When Sc3BN4 in R-3m is calculated with PET-MAD-S 1.6 (machine-learned potential) (remark: doubtful: the cell is unstable against strain in DFT), the elastic constant C11 is -411.5 GPa, the elastic constant C12 is 928.2 GPa, the elastic constant C13 is 118.1 GPa, the elastic constant C33 is 463.1 GPa and the elastic constant C44 is -430.4 GPa.
When YScAl2O6 in P-3m1 (under biaxial strain of +0.5% in the (10-10) plane) is calculated with PET-OMat-S (machine-learned potential), the energy relative to the unstrained cell is 0.511 meV/atom and the mean in-plane stress, positive in tension is 1.431 GPa.
When Li3Ag in I4/mmm is calculated with PBE+D3(BJ), the bulk modulus is 32 GPa.
When TaMoS2Se2 in P3m1 (+1.5% biaxial strain in the (0001) plane) is calculated with PBE+D3(BJ), the lattice constant a is 3.336 Å, the lattice constant c is 24.60 Å, the density is 6.989 g/cm³, the mean distance to the nearest neighbour is 2.500 Å, the shortest distance from S to its first shell of neighbours is 2.434 Å and the longest distance from S to its first shell of neighbours is 2.459 Å.
When Cr in Im-3m is calculated with DFT-PBEsol, the volume is 11.1 Å³ per atom. In experiments on Cr (Im-3m), the volume is 11.99 Å³/atom (diffraction).
We ran MACE-MPA-0 (machine-learned potential) on HfZr2GeO8 in I-4 (under biaxial strain of +1% in the (001) plane) and found that its energy relative to the unstrained cell is 3.144 meV/atom and its mean in-plane stress, positive in tension is 4.438 GPa.
When Ag5InSbO6 in P312 is calculated with DFT (LDA), the volume is 13.7 Å³ per atom.
When ordered W0.75Mo0.25S0.5Se1.5 in Pm is calculated with PBE+D3(BJ), the lattice constant a is 5.620 Å, the lattice constant b is 3.248 Å, the lattice constant c is 12.66 Å, the density is 8.515 g/cm³, the mean distance to the nearest neighbour is 2.490 Å and the β of the conventional cell is 90.02 °.
When NbMn2Al in Fm-3m is calculated with DFT-PBE, the density of states within about 0.2 eV of the Fermi level is 0.761 states/eV per atom, the mean Fermi velocity is 2.279 10⁵ m/s, the spin polarisation near the Fermi level is -97.38 % and the largest spin moment on one atom is 1.177 μB.
We ran DFT-PBE on AlGe2TaO6 in Fm-3m and found that its computed band gap is 2.04 eV.
When YGaN2 in P-4m2 is calculated with r2SCAN+rVV10, the hole mass (harmonic mean over directions) is 1.438 m_e.
When ordered Hf0.75Zr0.25O2 in Amm2 (under biaxial strain of -0.75% in the (001) plane) is calculated with DFT-PBE, the volume is 11.2 Å³ per atom.
When AlGaO3 in Pnma is calculated with DFT (LDA) (remark: doubtful: it includes the strain energy of another functional's geometry), the formation energy is -2.60 eV per atom.
We ran DFT-PBEsol on ordered In0.75Ga0.25N in Pm (under biaxial strain of -1% in the (010) plane) and found that its lattice constant a is 8.087 Å, its lattice constant b is 3.467 Å, its lattice constant c is 8.129 Å, its density is 6.868 g/cm³, its mean distance to the nearest neighbour is 2.053 Å and its shortest distance from N to its first shell of neighbours is 1.929 Å.
When TaMoCo4Ni2 in Amm2 (+1.6% biaxial (010) strain at constant perpendicular cell length) is calculated with DFT (LDA), the density of states within about 0.2 eV of the Fermi level is 0.902 states/eV per atom, the spin polarisation near the Fermi level is -23.51 %, the largest spin moment on one atom is 0.170 μB, the energy relative to the unstrained cell is 11.37 meV/atom and the mean in-plane stress, positive in tension is 10.10 GPa.
When ordered AgCl0.5Br0.5 in R-3m (under biaxial strain of -3% in the (0001) plane) is calculated with DFT-PBE, the lattice constant a is 3.932 Å, the lattice constant c is 20.62 Å, the density is 5.972 g/cm³, the mean distance to the nearest neighbour is 2.830 Å, the shortest distance from Cl to its first shell of neighbours is 2.813 Å and the longest distance from Cl to its first shell of neighbours is 2.813 Å.
When Sc2H3P3O9 in P6_3/m (under biaxial strain of +3.6% in the (0001) plane) is calculated with r2SCAN+D3(BJ)-ATM (remark: without LO-TO splitting), the highest zone-center phonon is 2500 cm⁻¹.
We ran DFT-PBE on Ti3SeS2 in P-6m2 and found that its lattice constant a is 3.317 Å, its lattice constant c is 9.849 Å, its density is 5.073 g/cm³, its mean distance to the nearest neighbour is 2.503 Å, its shortest distance from S to its first shell of neighbours is 2.484 Å and its longest distance from S to its first shell of neighbours is 2.496 Å.
When FeCoPd2 in I-4m2 is calculated with DFT-r2SCAN, the density of states within about 0.2 eV of the Fermi level is 0.777 states/eV per atom, the mean Fermi velocity is 3.130 10⁵ m/s, the spin polarisation near the Fermi level is -68.29 % and the largest spin moment on one atom is 3.262 μB.
We ran DFT-PBE on Tl2PbSnI6 in P4/mmm and found that its electron effective mass is 0.14 electron masses.
We ran SevenNet-l3i5 (machine-learned potential) on MgSn3O4 in Cm and found that its shear modulus (Hill average) is 15.84 GPa, its Young's modulus (Hill average) is 39.55 GPa, its Poisson's ratio (Hill average) is 0.248, its longitudinal speed of sound in a polycrystal is 3.051 km/s, its transverse speed of sound in a polycrystal is 1.766 km/s and its elastic Debye temperature is 222.0 K.
We ran LAK on TiWO5 in Pmc2_1 (remark: doubtful: it includes the strain energy of another functional's geometry) and found that its formation energy is -2.66 eV per atom.
We ran HSE06@PBE on Zr3Sn3N8 in R-3m and found that its computed band gap is 3.03 eV.
When Pt2InSb in P2_1/m is calculated with DFT-PBE, the density is 13.07 g/cm³, the mean distance to the nearest neighbour is 2.750 Å, the lattice constant a is 5.480 Å, the lattice constant b is 5.283 Å, the lattice constant c is 5.551 Å and the β of the conventional cell is 97.75 °.